According to phonons alone in r²SCAN, at 300 K, KRh2As2 in I4/mmm (spin-orbit: if heavy) has an intrinsic (phonon-limited) resistivity ρ_e-ph at T = 300 K (r²SCAN plus SOC correction, if any) of 23.94 μΩ-cm and an electron λ_mfp (300 K, r2SCAN, any SOC correction applied) of 11.0 nm.
At the r2SCAN level, monoclinic WDy6O12 in P21/c, #14 shows a V/N of 13.6 Å^3/atom.
According to r²SCAN, with independent particles, monoclinic W3Ta2Si10 in C2/m, #12 has an imaginary part of the film's refractive index at 365 nm of 2.34 and a film refractive index at 365 nm of 4.14.
At the TASK level, trigonal MgCaLiSbTe in P3m1, #156 shows a calculated offset of the lowest direct gap above the band gap from the TASK meta-GGA of 0.93 eV.
At the r2SCAN level, monoclinic Ir2Rh in C2/m, #12 shows an inverse absorption coefficient α⁻¹ at 30.4 nm from time-dependent density functional theory of 13.0 nm, an inverse absorption coefficient α⁻¹ at 58.4 nm from time-dependent density functional theory of 3.5 nm, a TD-DFT reflectivity R at λ = 30.4 nm of 3.12 % and a TD-DFT reflectivity R at λ = 58.4 nm of 30.1 %.
At the r2SCAN level, hexagonal TiCsBO4 in P63mc, #186 shows a V/N of 15.5 Å^3/atom.
At the r2SCAN level, tetragonal SiP in I4/m, #87 shows a bulk modulus B of 40 GPa.
At the r2SCAN level, a rhombohedral V2Mg3O8(02-21) slab in R-3m, #166 shows an ionisation energy of 7.75 eV.
At the r2SCAN level, tetragonal AlZnBe4Cu3Ni5 in P4mm, #99 shows a net magnetization of 0.00 Bohr magnetons per atom.
At the r2SCAN level, trigonal Be15Pd2Li in P3m1, #156 shows a ρ of 3.66 g/cm3, a decomposition energy ΔE_d (compound minus competing phases) of 26 meV atom⁻¹, an atomisation energy per atom of 3.89 eV per atom and a DOS(E_F) of 0.12 per eV per atom.
According to r2SCAN, rhombohedral PtPdF6 in R-3, #148 has a bulk modulus B of 43 GPa.
According to r2SCAN, rhombohedral ordered K0.5Na1.5TaWO6 in R-3m, #166 has an E_form of -2.59 eV per atom.
At the HSEsol level, monoclinic WBaNF5 in P21, #4 shows an E_form of -2.79 eV per atom.
At the r²SCAN+rVV10 level, a C49 TiSi2(1 3 0) slab shows an electron work function of 4.40 eV. As measured, TiSi2 (Fddd) has a work function of 3.95 eV.
At the r²SCAN+U level, MnFeF5 in C2/c shows a highest magnetic moment on any atom of 4.14 μB, a saturation magnetization of 0.00 T and an energy by which FM order is favored over the best competing order of -86 meV per magnetic atom.
At the PBEsol level, hexagonal NbTiSc2CN3 in P63mc, #186 shows a ρ of 5.61 g/cm3, a decomposition energy ΔE_d (compound minus competing phases) of -8 meV atom⁻¹ and a DOS(E_F) of 0.05 per eV per atom.
At the HSE06 level, tetragonal CuNaTe in P4/nmm, #129 shows a calculated minimum vertical gap between the valence and conduction bands of 1.64 eV, a calculated band gap including spin-orbit coupling of 1.41 eV, a ρ of 5.16 g/cm3 and a decomposition energy ΔE_d (compound minus competing phases) of 8 meV atom⁻¹.
At the r²SCAN+rVV10 level, a rock-salt InTe(1 1 1) slab shows an E_surf of 0.40 J m⁻².
At the r²SCAN+rVV10 level, tetragonal Sn2Ba3O5S2 in I4/mmm, #139 shows a ρ of 6.17 g/cm3, a decomposition energy ΔE_d (compound minus competing phases) of 27 meV atom⁻¹ and an atomisation energy per atom of 5.19 eV per atom.
At the r²SCAN+rVV10 level, CsDySb2Te5 in Pnma (element: Sb) shows a principal EFG component V_zz at Sb of -5.74 10²¹ V/m², an antimony quadrupole asymmetry parameter of 0.51, a nuclear quadrupole coupling constant (NQCC) of ¹²¹Sb of 75.4 MHz and a highest zero-field quadrupole resonance frequency of antimony-121 of 21.6 MHz.
According to r²SCAN+rVV10, orthorhombic OsRu5Ti6P6 in Amm2, #38 has a V/N of 13.6 Å^3/atom.
At the strained cells' stresses (r²SCAN) level, monoclinic ordered Sn0.5Ge0.5Te in P2/m, #10 shows a P-wave modulus M as provided to AMSET of 36 GPa.
At the r2SCAN level, tetragonal AgBaTeF in P4/nmm, #129 shows a net magnetization of 0.00 Bohr magnetons per atom.
According to r2SCAN, Ti2Mo3CrC6 in P3m1 has a V/N of 9.8 Å^3/atom.
At the r²SCAN with the coupling to phonons level, tetragonal RuThAsO in P4/nmm, #129 shows a γ (r2SCAN) of 10.65 mJ/(mol K²).
At the HSE06 level, irarsite (IrAsS) in P213, #198 shows a calculated band-gap energy of 2.43 eV.
At the Boltzmann equation in PET-MAD, on a structure that the potential relaxed and DFT didn't level, monoclinic Bi3Y4O6F9 in Pc, #7 (temperature: 300) shows a wave-like tunneling fraction of κ_L at 300 K from the Boltzmann transport equation with a machine learning potential of 49.90 %, a 4-phonon scattering normalised by total scattering for heat-transporting modes at 300 K (phonon Boltzmann equation, MLFF) of 8.8 %, a Λ_50 at 300 K (phonon BTE, MLIP) of 7.3 nm, an a-axis lattice thermal conductivity at 300 K (BTE, machine-learned potential) of 1.05 W/m-K, a κ_lat along the b axis at 300 K from the phonon Boltzmann equation with a machine-learned potential of 1.13 W/m-K and a κ_L along c at 300 K (MLIP-BTE) of 1.82 W/m-K.
At the r2SCAN level, monoclinic CuBSeS in Cc, #9 shows a ρ of 4.99 g/cm3, a decomposition energy ΔE_d (compound minus competing phases) of 35 meV atom⁻¹ and an atomisation energy per atom of 4.20 eV per atom.
According to r2SCAN, monoclinic Ti3LiN4 in C2/m, #12 has a ρ of 4.61 g/cm3, a decomposition energy ΔE_d (compound minus competing phases) of -12 meV atom⁻¹, an atomisation energy per atom of 6.08 eV per atom and a DOS(E_F) of 0.20 per eV per atom.
According to r2SCAN, a tetragonal ordered CsGe0.5Si0.5(2 1 1) slab in I-4c2, #120 (remark: may be polar) has an E_surf of 0.26 J m⁻².
According to r2SCAN, CaNd3Te4 in Pm-3m has a shear modulus G of 27 GPa and a modulus of elasticity in tension of 70 GPa.
According to r2SCAN, a rhombohedral TiSrO3(10-14) slab in R-3c, #167 has an ionisation energy of 6.51 eV. In the lab, TiSrO3 (cubic perovskite, Pm-3m) shows an ionisation energy of 7.5 eV ((001) face, photoelectron spectroscopy).